DFT results

I5 In4 Tl1 (R$\bar{3}$m, No. 166) by PET-OMat-S (machine-learned potential) → bulk modulus K 13 GPa
Ag9 Cu3 Sn4 (Pm, No. 6), biaxial ε$_∥$ = -4.5%, (010) plane by r2SCAN → unit-cell parameter a 5.760 Å, cell length b 4.921 Å, c lattice constant 9.638 Å, ρ$_{calc}$ 9.947 g/cc, average nearest-neighbor distance 2.743 Å, shortest Ag nearest-neighbour distance 2.687 Å
Au1 Rb1 Te2 Zn1 (Cmme, No. 67) by r2SCAN → atomic volume 33.7 Å^3/atom
α-aluminum fluoride (R$\bar{3}$c, No. 167) by GW (G₀W₀@PBEsol) → calculated min. direct gap 12.48 eV [expt.: band gap 11.0 eV (approximate value)]
hieratite (potassium hexafluorosilicate) by PBE0@PBE → calculated electronic band gap 10.59 eV [expt.: optical gap 9.6 eV (powder, 7.3 K, exciton peak in synchrotron VUV luminescence excitation spectrum)]
Ge2 Hg1 O5 (P$\bar{1}$, No. 2) by r2SCAN → electron band mass 0.25 m₀
Ga2AlAs3 (Cmc21), Cmc21 order with 56% unlike pairs by HSE06 → ρ$_{calc}$ 4.734 g/cc, average nearest-neighbor distance 2.454 Å, unit-cell parameter a 4.006 Å, cell length b 20.80 Å, c lattice constant 6.589 Å
Al1 Li1 Mg2 Se4 (I$\bar{4}$2m, No. 121) by EV93 → electron band mass 0.27 m₀
In1 Ni4 U1 (F$\bar{4}$3m, No. 216), under uniaxial strain of +1% in the [110] direction by PBEsol → mean density of states in a window of roughly ±0.2 eV centred on E$_F$ 1.523 states/eV per atom, spin polarization near E$_F$ 28.71 %, largest on-site spin moment 0.283 μB, strain energy per atom 0.798 meV/atom, applied uniaxial stress (σ > 0 for tension) 1.691 GPa
triclinic CuWO4 (P-1), at 3 GPa by r2SCAN → mean density of states in a window of roughly ±0.4 eV centred on E$_F$ 0.394 states/eV per atom
magnesium telluride (MgTe) (P4$_2$/mnm, No. 136), under uniaxial strain of +1% in the [100] direction by HSE06 → atomic volume 35.2 Å^3/atom [expt.: unstrained MgTe (P63mc): volume 33.00 Å³/atom (diffraction)]
Cu2 O3 Sr1 (Cmmm, No. 65), under +1.2% shear between [001] and [010] by SevenNet-l3i5 (machine-learned potential) → strain energy per atom 0.109 meV/atom, σ$_{shear}$ 0.213 GPa
Al2 N2 O1 S1 Zn2 (Pm, No. 6) by MS1 → enthalpy of formation -1.11 eV atom⁻¹
Cl4 I2 Rb2 Te1 (I4/m, No. 87) by PET-OMat-S (machine-learned potential) → elastic tensor component C$_{44}$ 3.78 GPa, Poisson's ratio (Hill) 0.255, longitudinal sound velocity v$_l$ (polycrystalline) 1.743 km/s, S-wave velocity of the polycrystalline material 1.000 km/s, Debye temperature derived from elastic moduli 97.07 K
C1 Ge3 Si2 (P3m1, No. 156), under 8 GPa by PBEsol → atomic volume 16.8 Å^3/atom
Cd1 Sn1 Te4 Zn2 (Aem2, No. 39) by AM05 → orientationally averaged effective hole mass (harmonic average) 0.483 m₀